DFT results

According to PET-OMAD-S (machine-learned potential), cubic TiGe (F-43m) (constrained to the PbGe lattice) (remark: without LO-TO splitting) has a highest phonon wavenumber at q = 0 (without LO–TO splitting) of 147 1/cm.
At the HSE06@PBE level, cubic LaAlO3 (Pm-3m) (+1.6% uniaxial strain along [111]) shows a theoretical minimum direct energy gap of 5.269 eV. In experiments on unstrained LaAlO3 (perovskite, R-3c), the band gap is 5.6 eV.
At the DFT-PBEsol level, orthorhombic In<sub>2</sub>Cu (Amm2) shows a longest In–neighbour distance in the first coordination sphere of 3.300 angstrom.
At the DFT (LDA) level, orthorhombic ZrAlScO<sub>5</sub> (Amm2) (under an applied pressure of 6 GPa) shows an electron band mass of 1.79 m₀.
According to CHGNet 0.3.0 (machine-learned potential), L10 FeNi (remark: without LO-TO splitting) has a highest phonon wavenumber at q = 0 (without LO–TO splitting) of 155 1/cm.
At the MACE-MPA-0 (machine-learned potential) level, MgZnGe2O6 (Cm) shows a frequency of the lowest Γ-point optical mode (negative values denote imaginary frequencies) of 91.95 1/cm.
According to PET-OMat-S (machine-learned potential), cubic SrSnO3 (Pm-3m) has a longitudinal wave velocity of the polycrystalline aggregate of 6.514 km s⁻¹, a speed of sound (shear waves, polycrystal) of 3.777 km s⁻¹ and an elastic Debye temperature θ<sub>D</sub> of 518.9 K.
According to DFT (r2SCAN), rocksalt InAs (Fm-3m) (under biaxial strain of +1.6% in the (111) plane, other dimensions fixed) has a frequency of the lowest Γ-point optical mode (negative values denote imaginary frequencies) of 99.31 1/cm.
At the DFT (r2SCAN) level, cubic MgCa<sub>2</sub>Li (Fm-3m) ((001) in-plane biaxial strain of -1.5%) shows a theoretical electronic band gap of 0.0 eV.
At the LAK level, hexagonal Zn<sub>9</sub>Co<sub>2</sub>K (P6/mmm) (under an applied pressure of 3 GPa) (remark: doubtful: the cell's symmetry or starting geometry may have kept it from a lower structure) shows an electronic density of states near the Fermi level (within about 0.4 eV) of 0.505 states/eV per atom.
According to hybrid DFT (HSE06), vacancy-ordered double perovskite ZrRb<sub>2</sub>Cl<sub>6</sub> has a theoretical minimum direct energy gap of 4.964 eV.
At the PET-OMat-S (machine-learned potential) level, tetragonal Ni<sub>9</sub>PtFe<sub>2</sub> (P4/mmm) shows a frequency of the lowest Γ-point optical mode (negative values denote imaginary frequencies) of 92.78 1/cm.
According to DFT-PBEsol, TaBiV2O10 (P4) has an electron band mass of 1.12 m₀.
At the DFT-PBE level, tetragonal PbSi<sub>4</sub>Ge<sub>5</sub> (I-4m2) ((001) in-plane biaxial strain of +2%) shows an electronic density of states near the Fermi level (within about 0.2 eV) of 0.059 states/eV per atom, a strain energy per atom of 6.697 meV atom⁻¹ and an average in-plane stress (tensile positive) of 2.196 GPa.
According to PBE+D3(BJ), trigonal ordered WSe<sub>1.25</sub>Te<sub>0.75</sub> (P3m1) (under uniaxial strain of -2.25% in the [1-100] direction, other dimensions fixed) (remark: doubtful: the gap is so narrow that the bands may be inverted) has a reciprocal of the direction-averaged inverse hole effective mass of 1.317 m₀.
According to DFT-PBEsol, GeSi3 (P-6m2) (+1.5% biaxial strain in the (11-20) plane, other dimensions held) (remark: without LO-TO splitting) has a highest phonon wavenumber at q = 0 (without LO–TO splitting) of 479 1/cm. Measurements on Si0.75Ge0.25 (diamond-type random alloy, Fd-3m) find a highest zone-centre phonon of 502 cm⁻¹ (film, 300 K, Raman scattering).
At the PBEsol+D3 level, B4 MgO (under an applied pressure of 4.5 GPa) shows a theoretical minimum direct energy gap of 3.427 eV. When MgO (Fm-3m) at ambient pressure is measured, the band gap is 7.8 eV (direct).
According to DFT (LDA), a 2D slab of Bi<sub>3</sub>Sb<sub>3</sub>SeS<sub>2</sub>Te<sub>6</sub> (biaxially strained in plane by +0.8%) (remark: doubtful) has a CBM depth below vacuum of 4.5 eV.
According to DFT-PBE, cubic AuMn (Pm-3m) (constrained to the MnHg lattice) has a magnetic moment of 0.0 μ_B/atom.
According to MACE-MPA-0 (machine-learned potential), tetragonal Ti<sub>2</sub>CO<sub>2</sub> (I-4m2) (under an applied pressure of 3 GPa) has a cell volume per atom of 12 Å^3/atom.
According to hybrid DFT (HSE06), OsSb2 (Pnnm) has a theoretical electronic band gap of 1.0 eV. Measurements on it find a band gap of 0.2 eV.
According to DFT-PBE, cubic SnMg<sub>4</sub>N<sub>4</sub> (P-43m) (remark: doubtful) has a static k value of 14.
According to DFT-PBE, hexagonal Al<sub>3</sub>Mn<sub>6</sub>ZrAs<sub>3</sub> (P-6m2) ((0001) in-plane biaxial strain of +4.5%) has a magnetic moment of 0.9 μ_B/atom.
At the DFT-PBE level, orthorhombic ordered InTe<sub>0.5</sub>Se<sub>0.25</sub>S<sub>0.25</sub> (Fmm2) shows a cell volume per atom of 31 Å^3/atom.